Ni3CdGaS2 [R-3m] was studied in r2SCAN, where its volume equals 15.2 Å³ per atom.
Within Boltzmann equation in PET-MAD, on a structure that the potential relaxed and DFT didn't, SrBi2O6 [P-31m, no. 162] (temperature: 300) is found to have a share of the lattice thermal conductivity that is tunnelling between modes at 300 K by the Boltzmann equation in a learned potential of 3 %, a share of the heat-carrying phonons' scattering that is by four-phonon collisions at 300 K by the Boltzmann equation in a learned potential of 5 % and a free path beyond which half of the heat is carried at 300 K by the Boltzmann equation in a learned potential of 36.8 nm.
BaGa2O4 [I-4, no. 82] was studied in r2SCAN, where its magnetic moment equals 0.00 μB per atom.
HfZrCu [Ima2] was studied in r2SCAN, where its density equals 9.87 g/cm³, its cohesive energy equals 5.41 eV/atom and its states at Fermi level equals 1.228 per eV per atom.
Sc2Cr3O12 [P2_13, no. 198] was studied in r2SCAN, where its formation energy equals -2.41 eV per atom.
Cs2U2O7 [C2/m] was studied in r2SCAN, where its density equals 6.48 g/cm³, its energy above competing phases equals 7 meV/atom and its cohesive energy equals 5.96 eV/atom.
ZrVP [Pnma, no. 62] was studied in r2SCAN, where its share of sunlight that a flat surface absorbs equals 43 %, its plasmonic quality −ε1/ε2 at 633 nm equals 0.00, its reflectance at 633 nm equals 54 %, its transmittance of daylight through a film 10 nm thick equals 23 %, its contrast of the reflectance between polarisations at 633 nm equals 3 points and its mean ε2 of the transitions between bands from 800 to 2500 nm equals 40.7.
Zn2GeMo2O8 [P63cm] was studied in r2SCAN, where its volume equals 10.8 Å³ per atom.
LaSn [P4/mmm, no. 123] was studied in PBE, where its largest atomic moment equals 0.18 μB, its magnetisation equals 0.06 T, its size of the spin polarisation at Fermi level equals 5 % and its lead of parallel spins over the best other order equals 2 meV per magnetic atom.
CaGa2S4 [I-4, no. 82] was studied in r2SCAN, where its formation energy equals -1.27 eV per atom.
TiCu4In [F-43m, no. 216] was studied in PBE, where its formation energy equals -0.05 eV per atom.
BaHfN2 [P6_3/mmc, no. 194] was studied in r2SCAN, where its calculated band gap equals 0.11 eV. As measured, BaHfN2 (P4/nmm) has a band gap of 2.17 eV (polycrystal, optical absorption edge).
ScZrMoTc3 [R3m, no. 160] was studied in r2SCAN, where its volume equals 17.2 Å³ per atom.
Within r2SCAN, AcBiO2Se [Cm, no. 8] (spin-paired calculation) is found to have a volume of 21.5 Å³ per atom.
Within r2SCAN, Ba2La3P3H4 [I4/mmm, no. 139] is found to have a density of 4.57 g/cm³ and a cohesive energy of 4.15 eV/atom.
CaPtSn [F-43m, no. 216] was studied in r2SCAN, for the best-conducting or the mean polarisation, where its energy of the lowest plasmon for the best-conducting or the mean polarisation equals 6.23 eV.
KNaSe3 [Cmc2_1, no. 36] was studied in r2SCAN+rVV10 (remark: without LO-TO splitting), where its highest zone-center phonon equals 255 cm⁻¹.
TiTaH4 [P4/mmm, no. 123] was studied in r2SCAN, where its formation energy equals -0.35 eV per atom.
Within r2SCAN+rVV10, Na2PtH6 [Fm-3m] is found to have a calculated least direct gap of 4.69 eV.
Cs2Ni3S4 [Fmmm] (temperature: 600, bands: hse06, carriers: electrons, doping: 21) was studied in r2SCAN's bands fitted to HSE06's (with spin-orbit coupling), where its band gap of the bands used, in HSE06 with spin-orbit coupling equals 2.41 eV.
SrBeSiO4 [R3] was studied in r2SCAN, where its density equals 3.56 g/cm³, its energy above competing phases equals 22 meV/atom and its cohesive energy equals 6.25 eV/atom.
Hg2Br [C2/m, no. 12] was studied in HSE06, where its calculated band gap equals 0.57 eV.
Within r2SCAN, rock-salt SrTe is found to have a hole mass in the heaviest direction of 0.677 mₑ and a holes' distance to the next band at their edge of 0.00 eV.
Within r2SCAN+rVV10, AgSb2Se3Cl [P-1, no. 2] is found to have a volume of 24.7 Å³ per atom.